First-principles data

formula, symmetry, system, observed, theory, remark, computed band gap [eV]
NbSi, Fm-3m, -, -, r2SCAN, -, 0.00
Ti₂CGe MAX phase, "P6₃/mmc, #194", -, "band gap 0 eV (a metal, no gap)", HSE03, -, 0.00
half-Heusler HfPtGe, -, at 15 gigapascals, -, HSE06, -, 1.71
CdBe₇S₅Se₃, "P3m1, #156", "biaxially strained by +1.5% in the (0001) plane, cell otherwise fixed", -, LDA, -, 1.94
H₈PNF₂, "F4̄3m, #216", -, -, r2SCAN, -, 6.44
Pb2CdSnSe4, R-3m, -, -, HSE06, -, 0.61
La₃YTeSe₃At₄, "Cm, #8", -, -, HSE06+D3(BJ), -, 2.68
ScAs₃Se₂Te₄, "R3m, #160", -, -, PBE0, -, 1.38
GaBP₂, "R3m, #160", -1.5% uniaxial strain parallel to [11̄00], -, HSE06+D3(BJ), -, 0.88
CdZn₂S₂Se, "P3m1, #156", -, -, evGW0@r2SCAN, -, 2.55
LiSe₃S₅, "P1, #1", -, -, HSEsol, -, 0.00
wurtzite magnesium telluride, -, -, "band gap 3.49 eV (β, wurtzite, direct)", HSE06, -, 3.31
wurtzite gallium phosphide, -, "biaxial ε∥ = +1.5%, (101̄0) plane", "GaP (P63mc): band gap 2.19 eV (nanostructure, film, 10 K, photoluminescence excitation)", M06-SX, -, 2.04
Ba₂ZrSnN₄, "I4̄, #82", -, -, HLE17, -, 2.71
NaC₂Se₂, "C2/m, #12", -, -, evGW0@r2SCAN, -, 2.04
Fe₂RuAl₃, "P4/mmm, #123", -, -, HSEsol, doubtful: it relaxed to a cell whose proportions differ from the given one's by over 8%, 0.00
LaPd2Cd, R-3m, -, -, SCAN+rVV10, -, 0.00
Pb2Sn2HgS5, Cm, +1.5% biaxial strain in the (010) plane, -, r2SCAN, -, 0.84
SrPbHf₂O₆, "Imm2, #44", +1% uniaxial strain parallel to [001], -, r2SCAN, -, 3.96
NiPt₃, "Pm3̄m, #221", with the lattice vectors of TaPt₃, -, PBEsol+DMFT, -, 0.00
BeCN₂, "I4̄m2, #119", "biaxial ε∥ = +1.5%, (001) plane", -, PBEsol, -, 3.61
YGaAlAs₃, "C222₁, #20", -, -, TASK, -, 1.95
GaScAl₂N₄, "Cm, #8", -, -, HSE06, -, 3.26
Ta₃NbC₂Se₄, "Cm, #8", -, -, HSE06+D3(BJ), -, 0.00
InGa₂AlAs₄, "I4̄2m, #121", -, -, HSE06, -, 1.30
Ag₂CdSnBr₆, "R3, #146", with the lattice vectors of Na₂CdSnBr₆, -, GW (G0W0 from r2SCAN), -, 3.46
rocksalt strontium selenide, -, "biaxial ε∥ = -3.6%, (001) plane", "unstrained SrSe (Fm-3m): band gap 3.81 eV (single crystal, optical spectra)", r2SCAN, -, 2.47
BeTe, F-43m, -, band gap 2.8 eV, HSE06, -, 2.71
Li₃Tl, "Fm3̄m, #225", "biaxial ε∥ = +1%, (111) plane", -, MS1, -, 0.00
Ti₆C, "P3̄1m, #162", -, -, PBEsol, -, 0.00
MgZnO2, P4/mmm, "+1% uniaxial strain along [110], other dimensions held", Mg0.5Zn0.5O (alloy): band gap 4.5 eV (film), evGW0@r2SCAN, -, 3.98
ordered KI₁.₅Cl₀.₅, "P1̄, #2", -, -, DD-r2SCANH, -, 3.32